First-principles data

| formula | space group | system | theory | average volume per atom [Å³ per atom] | experimental value |
|---|---|---|---|---|---|
| ordered Ge₀.₂₅Si₀.₇₅O₂ | P312 | - | rigid-ion Morse (force field) | 17.6 | - |
| CuPt-ordered Ga₀.₅Al₀.₅As | - | under biaxial strain of +1% in the (0001) plane | PW91 | 24.1 | - |
| MnFeAs | P-62m | -1% biaxial strain in the (0001) plane | DFT-PBEsol | 12.4 | unstrained MnFeAs (P-62m): volume 13.38 Å³/atom (diffraction) |
| HfCe₃O₈ | P4/mmm | pressure: 1.5 GPa | PET-OMat-S (machine-learned potential) | 12.8 | - |